{"formula": "Al3CuNiRh", "sg": "P4mm", "xc": "PET-OMat-S (machine-learned potential)", "volume per atom [Å^3/atom]": 13.0}
{"formula": "tetragonal InTe", "sg": "I4/mcm", "xc": "LAK", "volume per atom [Å^3/atom]": 37.4, "experimental value": "InTe (Fm-3m): volume 29.22 Å³/atom (diffraction)"}
{"formula": "Ag2BaTe4Zr", "sg": "Cmm2", "case": "ε_[100] = +3%, uniaxial", "xc": "GGA-PBE", "volume per atom [Å^3/atom]": 35.8}
{"formula": "Sn2GeC", "sg": "I212121", "case": "+3.6% biaxial strain in the (001) plane", "xc": "GGA-PBEsol", "volume per atom [Å^3/atom]": 21.4}